Calculated properties

Ba4Au (space group No. 221) by r2SCAN (remark: doubtful) → phonon-limited resistivity at 300 K 45 μΩ cm
NbAuAl (space group P63/mmc) by LDA → density of states within about 0.2 eV of the Fermi level 0.694 states/eV per atom
chalcopyrite MgSiP2 by HSE06 → volume 21 Å³/atom; vs measured: volume = 20.65 Å³/atom (diffraction)
Rb3K3Hg3Te2Se (space group Imm2) by r2SCAN (remark: doubtful) → hole mass (harmonic mean over directions) 0.700 m_e
half-Heusler ZrCoSb (space group F-43m) by PET-OMat-S (machine-learned potential) → volume 19 Å³/atom
PtAg3 (space group No. 221), +2% uniaxial strain along [001] by vdW-DF2 → lowest optical phonon at the zone centre (negative if imaginary) 81.47 cm⁻¹
Na2PtSe2 (space group No. 36), +1.2% uniaxial strain along [010] by r2SCAN → energy relative to the unstrained cell 0.347 meV/atom, uniaxial stress, positive in tension 0.402 GPa
Li2SnI6 (space group No. 148) by rev-vdW-DF2 → mean electron mass 1.17 m_e